DFT results

NiSi (space group Pmmn) (+2.4% uniaxial strain along [010]) was studied in DFT-PBE, where its average volume per atom equals 11.7 Å³ per atom. Experiment gives unstrained NiSi (Pnma) a volume of 12.10 Å³/atom (diffraction).

Within DFT-PBE, TaNbC2 (space group P-6m2) (remark: without LO-TO splitting) is found to have a maximum zone-center phonon frequency (no LO-TO splitting) of 670 1/cm.